BiI3 (space group R-3c) by r2SCAN+rVV10 => formation energy -0.5 eV/atom; vs lab value: BiI3 (R-3): formation enthalpy = -151 kJ/mol, or -0.391 eV/atom (298 K)
CuSi13Tc7 (space group Cc) by DFT-r2SCAN => D_calc 6.38 g/cm³, energy above the convex hull of competing phases 95 meV/atom, cohesive energy 5.59 eV/atom
Hg6TaTe4F9 (space group R3) by DFT-r2SCAN => theoretical E_P at the smallest direct gap 0.06 eV
Zr3Ru2Rh4B6 (space group P1) by DFT-r2SCAN => D_calc 8.84 g/cm³, energy above the convex hull of competing phases 105 meV/atom, cohesive energy 6.60 eV/atom, DOS at E_F 0.55 per eV per atom
Li2O2Sn (space group P21/m) by DFT-r2SCAN => hole effective mass in the heaviest direction 2.48 mₑ, VB1–VB2 splitting at the VBM 1.21 eV, smallest splitting between the lowest and next conduction bands near the conduction band minimum 0.00 eV, closest approach in energy of the top valence band to the next lower band around the VBM 0.63 eV, smallest electron effective mass parallel to the layers from r²SCAN 0.28 mₑ, ratio of maximum to minimum in-plane electron effective mass in r2SCAN 2.8
Fe4MgSi2V (space group P4/mmm) by DFT-r2SCAN => modulus of rigidity (G) 141 GPa, E 351 GPa
B2ClK2NaO10Si3 (space group P1) by DFT-r2SCAN => D_calc 2.60 g/cm³, cohesive energy 5.79 eV/atom
AgCrS2 (space group R3m) by r2SCAN+rVV10 => D_calc 5.15 g/cm³, energy above the convex hull of competing phases -30 meV/atom, cohesive energy 4.00 eV/atom
Ag3NaO2 (space group Ibam) by DFT-r2SCAN => electron density-of-states effective mass 1.10 mₑ, smallest principal value of the conduction-band effective mass tensor 0.84 mₑ, heaviest principal electron mass 1.28 mₑ, interband spacing to the next-higher band at the electron band edge 1.14 eV, hole DOS mass 1.39 mₑ, lowest hole effective mass in any crystal direction 0.75 mₑ
NaCaAu4 (space group F-43m) by DFT-r2SCAN => total magnetic moment per atom 0.0 μ_B/atom
Ba(N3)Cl (space group P21/m) by r2SCAN, of the electrons alone => birefringence δ 0.333, optical index n 1.769
NiPtSc2 (space group Fm-3m) by DFT-r2SCAN => formation energy -0.9 eV/atom
AsPPd (space group C2) by r2SCAN+rVV10 => D_calc 6.50 g/cm³, energy above the convex hull of competing phases 29 meV/atom, cohesive energy 4.08 eV/atom
KHf2N3 (space group I4/mmm) by DFT-PBE => formation energy -1.3 eV/atom
BaBi2Mn2 (space group P-3m1) by DFT-r2SCAN => D_calc 6.85 g/cm³, energy above the convex hull of competing phases 49 meV/atom, cohesive energy 3.11 eV/atom
zirconium vanadate (space group Pa-3) by DFT-r2SCAN (remark: without LO-TO splitting) => highest optical phonon frequency at Γ 1046 cm⁻¹; vs lab value: highest zone-centre phonon = 1023 cm⁻¹ (powder, 295 K, Raman)
Li2O4TiZn (space group I-4) by DFT-r2SCAN => ε_∞ 3.46, frequency of the lowest Γ-point optical mode 184 cm⁻¹, maximum zone-center phonon frequency with LO-TO splitting 823 cm⁻¹
Al2Ga2Na (space group I4/mmm) by DFT-r2SCAN => V/N 19 A^3/atom
delta-lithium aluminate by DFT-r2SCAN => ε_∞ 3.00, minimum optical vibrational frequency 187 cm⁻¹, maximum zone-center phonon frequency with LO-TO splitting 860 cm⁻¹, Pekar factor 1/ε_∞ − 1/ε_0 0.264
Al2CuRe2 (space group I4/mmm) by r2SCAN+rVV10 => V/N 14 A^3/atom
RbAc2CuTeSe3 (space group Cmcm) by DFT-r2SCAN => V/N 34 A^3/atom
AlGaPd2 (space group P4/mmm) by DFT-r2SCAN => V/N 14 A^3/atom
BeCTi (space group P63/mmc), compare: mixture by BEEF-vdW => E_f (BEEF-vdW) -0.547 eV/atom, formation energy uncertainty from the BEEF-vdW ensemble 0.132 eV/atom, spread of ΔE = E − E(competing-phase mixture) 53 meV/atom, proportion of ensemble members predicting it to be more stable than the competing-phase mixture 30 %
Mo2Ta2Ti3Zn (space group P4/mmm), wavelength: 633, thickness: 10 by r2SCAN, from the optical spectrum => intraband plasma energy ħω_p 4.62 eV